Computed values

compound	space group	case	functional	remark	result
Sr2NiRuO6	I4/m	-	r2SCAN	the magnetic order is undecided	maximum local magnetic moment 1.55 μ_B; magnetic polarization J 0.39 T; spin polarization ratio at the Fermi energy (absolute value) 100 %; ferromagnetic stabilization energy relative to the lowest competing magnetic order 8 meV per magnetic atom
vanadium antimonate (VSbO4)	P2_1/m	-	r2SCAN+D4	-	volume 15.6 Å³ per atom
(10-1) Li4Sc3Zr7Ir8Cu3Sn6Sb4 surface	P2	-	r2SCAN	-	E_vac − E_VBM 3.71 eV
titanium diantimonide (TiSb2)	Pnnm	(130)-oriented surface	r2SCAN+rVV10	-	surface energy σ 1.00 J m⁻²
UOs2SiC	Cmcm	-	r2SCAN	-	elastic shear modulus 91 GPa; Young's modulus E 240 GPa
(0001) Ti2TaC2As2 surface	P-3m1	-	r2SCAN	-	vacuum work function 5.51 eV
MgTiPt2	I4/mmm	(112) surface	RPBE	-	DFT-RPBE adsorption energy E_ads of H -0.25 eV
Sr9Lu3ScGa2O18	P-3c1	-	an estimate of Ce³⁺'s light (PBEsol ΔSCF and a learned potential's force constants, scaled to measurement)	-	estimated Ce³⁺ 5d→4f emission energy 1.62 eV
MnVO3	P-1	-	r2SCAN	-	calculated VBM–CBM gap 0.67 eV
BaMn4FeGe2Sb	P4/mmm	interstitial O	r2SCAN	-	E_bind (single O interstitial) 2.50 eV; volume change on inserting one O atom 3.2 Å³; Δμ_tot of the cell upon incorporation of a single O atom 0.13 μ_B
Li3IrPd4Cd4In4	Fm-3m	-	r2SCAN+rVV10	-	compression modulus 109 GPa
(210) IrOs2O6 surface	Pbcn	-	r2SCAN	-	vacuum work function 5.53 eV